DFT results

r2SCAN predicts that beta-MnSe has a length of lattice vector a of 5.923 Å, a theoretical density of 4.281 g/cc, a mean nearest-neighbour distance of 2.565 Å and a mean Mn–neighbor distance (4 nearest neighbors) of 2.565 Å. When MnSe (F-43m) is measured, a = 5.88 Å (β, zinc blende). When MnSe (Fm-3m) is measured, the density is 5.45 g/cm³.
r2SCAN predicts that In substituting for Zn (next to 4 Se) in HgZn3Se2Te2 in P3m1 (1 in 12) (remark: doubtful: the moment doesn't fit the electron count, so bands are partly filled on this k-mesh) has a net spin magnetic moment per cell of 0.667 μ_B and a maximum site-projected spin moment of 0.164 μ_B.
r2SCAN+rVV10 gives a neutral selenium vacancy defect (site 2 of 9) in ordered PtSe<sub>1.8</sub>Te<sub>0.2</sub> in P1, No. 1 (simulation box of 30 atoms) a mean outward displacement of first-shell atoms from the defect site of 0.020 Å and a largest displacement of a host atom of 0.108 Å.
PBEsol gives the (110) surface of SnSTe in Imma (8.3 Å film) a mean nearest-neighbour distance of 2.625 Å, a height difference between the highest and lowest nuclei in the film of 6.148 Å and a closest atom–atom distance of 2.484 Å.
PBEsol gives MgLaAgSi<sub>2</sub> in I-4m2, No. 119 a density of electronic states g(E) within roughly 0.2 eV on either side of the Fermi level of 0.476 states/eV per atom, a G<sub>VRH</sub> of 46.33 GPa, a Hill-averaged Young's modulus of 117.6 GPa, an elastic modulus C<sub>11</sub> of 147.5 GPa, an elastic modulus C<sub>12</sub> of 46.10 GPa and an elastic modulus C<sub>13</sub> of 62.27 GPa.
PBEsol predicts that Sr<sub>3</sub>NbTi<sub>2</sub>O<sub>9</sub> in P-3m1, No. 164 has a density of electronic states g(E) within roughly 0.4 eV on either side of the Fermi level of 0.185 states/eV per atom.
r2SCAN predicts that a (10-10)-oriented ScTiIr surface in P-62m, No. 189 (15.0 Å thin film) has a density of electronic states g(E) within roughly 0.2 eV on either side of the Fermi level of 1.072 states/eV per atom.
HSE06 predicts that a neutral H interstitial in ZrCo3Si2 in C2/m (36-atom cell) has a density of electronic states g(E) within roughly 0.4 eV on either side of the Fermi level of 0.336 states/eV per atom.
PBEsol gives a sodium-for-zirconium substitution (next to 8 In and 4 Zr) in Zr<sub>4</sub>AuIn<sub>3</sub> in P4/mmm, No. 123 (on 1 of 16 sublattice sites) a substitution energy of 1.22 eV.
r2SCAN predicts that InGaSb2 in P3m1 has a G<sub>VRH</sub> of 26.06 GPa, a Hill-averaged Young's modulus of 65.74 GPa, an elastic modulus C<sub>11</sub> of 81.90 GPa, an elastic modulus C<sub>12</sub> of 30.39 GPa, an elastic modulus C<sub>13</sub> of 21.34 GPa and an elastic modulus C<sub>33</sub> of 103.7 GPa.
r2SCAN+rVV10 predicts that a neutral Ba vacancy in Ba3Fe3Si2TaO14 in P321 (46-atom cell, from the pure elements) (remark: not the ground state) has a formation energy E<sub>f</sub> of 9.60 eV.
vdW-DF2 gives the (010) surface of HgZnSSe in Pm (6.0 Å film) an ionization energy of 6.05 eV.
r2SCAN+SOC gives Ba<sub>2</sub>Zn<sub>6</sub>Sn<sub>3</sub> in P31m, No. 157 a density of electronic states g(E) within roughly 0.4 eV on either side of the Fermi level of 0.244 states/eV per atom.
PBEsol gives a germanium-for-carbon substitution (site 1 of 3) in Zr<sub>6</sub>C<sub>5</sub> in C2/m, No. 12 (on 1 of 15 sublattice sites) a density of electronic states g(E) within roughly 0.4 eV on either side of the Fermi level of 0.301 states/eV per atom.
r2SCAN predicts that Zr<sub>4</sub>CoPd in P4/mcc, No. 124 has a length of lattice vector a of 6.492 Å and a cell length c of 5.471 Å.
PBEsol gives a (11-20)-oriented SrNiH<sub>6</sub> surface in R-3m, No. 166 (7.0 Å thin film) an ionization energy of 5.22 eV.
OFR2 predicts that ZnCPN in Fdd2, No. 43 (remark: doubtful: it includes the strain energy of another functional's geometry) has a formation enthalpy of 0.19 eV per atom.
HSE06 predicts that a neutral nickel vacancy defect in Ag<sub>2</sub>Cu<sub>3</sub>NiSn<sub>2</sub> in Pm, No. 6 (simulation box of 32 atoms) has a density of electronic states g(E) within roughly 0.4 eV on either side of the Fermi level of 0.279 states/eV per atom.
SevenNet-0 (machine-learned potential) predicts that CaAgCu<sub>2</sub>Ni<sub>2</sub> in Imm2, No. 44 has a cell volume per atom of 14.8 Å³/atom.
HSE06 gives a neutral cerium vacancy defect in CeNiGa<sub>6</sub> in P4/mmm, No. 123 (simulation box of 32 atoms) (remark: doubtful) a degree of spin polarisation around E<sub>F</sub> of 0.70 % and a net spin magnetic moment per cell of 2.917 μ_B.
r2SCAN gives a (10-10)-oriented Au<sub>3</sub>Cu<sub>3</sub>Ga surface in P6<sub>3</sub>/m, No. 176 (12.5 Å thin film) a surface energy of 1.06 J/m².
r2SCAN gives a neutral silicon vacancy defect (9-fold site) in Y<sub>3</sub>GaSi<sub>3</sub> in Imm2, No. 44 (35-atom supercell, referenced to the pure elements) a formation energy E<sub>f</sub> of 2.06 eV.
PBEsol predicts that EuCa<sub>2</sub>SnPb<sub>3</sub> in C2/c, No. 15 has a density of electronic states g(E) within roughly 0.4 eV on either side of the Fermi level of 1.167 states/eV per atom, a degree of spin polarisation around E<sub>F</sub> of 57.82 %, a maximum site-projected spin moment of 6.915 μ_B and an E<sub>mix</sub> (ref. EuCa<sub>2</sub>Sn<sub>4</sub> and EuCa<sub>2</sub>Pb<sub>4</sub>, both Immm) of 0.690 meV per atom.
HSE06 gives the (110) surface of LaTl5Te4 in C2/m (8.9 Å film) an electron affinity (EA) of 3.07 eV.
PET-MAD-S 1.6 (machine-learned potential) predicts that AgSbS<sub>2</sub> in Pnma, No. 62 has a cell volume per atom of 24.0 Å³/atom. In the lab, AgSbS2 (C2/c) shows a volume of 23.17 Å³/atom (diffraction).
HSE06+D3(BJ) predicts that a neutral rubidium interstitial in RbTaSBr<sub>4</sub> in C2, No. 5 (simulation box of 28 atoms) has a calculated width of the largest electronic gap close to E<sub>F</sub> of 2.296 eV, a calculated HOMO-LUMO energy gap ΔE<sub>HL</sub> of 0.375 eV, a net spin magnetic moment per cell of 1 μ_B and a maximum site-projected spin moment of 0.531 μ_B.
PET-MAD-S 1.6 (machine-learned potential) predicts that Ti<sub>2</sub>RuSi<sub>2</sub> in P4/mbm, No. 127 (remark: without LO-TO splitting) has a highest-frequency Γ mode without LO–TO splitting of 449 cm-1.
PET-MAD-S 1.6 (machine-learned potential) gives a niobium-for-hafnium substitution in HfRhCuZn in F-43m, No. 216 (on 1 of 8 sublattice sites) a substitution energy of 0.75 eV.
PBEsol predicts that Ta3NbRu2 in Amm2 (remark: doubtful: the average over energy may be far from the value at the Fermi level itself, and can even change the other way) has a density of electronic states g(E) within roughly 0.4 eV on either side of the Fermi level of 0.815 states/eV per atom.
PBEsol gives a (100)-oriented Cs<sub>2</sub>Rb<sub>2</sub>OAt<sub>2</sub> surface in I4/mmm, No. 139 (11.3 Å thin film) an ionization energy of 2.95 eV.
PBEsol predicts that Pb<sub>5</sub>S<sub>2</sub>SeTe<sub>2</sub> in Imm2, No. 44 (remark: without LO-TO splitting) has a highest-frequency Γ mode without LO–TO splitting of 187 cm-1.
r2SCAN gives a (001)-oriented ZrAuGa surface in Pnma, No. 62 (11.8 Å thin film) a density of electronic states g(E) within roughly 0.2 eV on either side of the Fermi level of 0.787 states/eV per atom.